First-principles data

- Al2WHf3C2 [No. 156]: PET-OMat-S (machine-learned potential) formation energy per atom -0.6 eV per atom
- GaIn2P2Sb [No. 156]: PET-OMAD-S (machine-learned potential) formation energy per atom -0.1 eV per atom
- ordered Hf0.5Zr0.5C [No. 166]: PBE (remark: doubtful: it includes the strain energy of another functional's geometry) formation energy per atom -1.0 eV per atom
- caesium dichloroiodide (CsICl2) [No. 166]: MACE-MPA-0 (machine-learned potential) formation energy per atom -1.3 eV per atom; vs lab value: formation enthalpy = -511 kJ/mol, or -1.324 eV/atom (powder, reaction calorimetry with aqueous silver nitrate)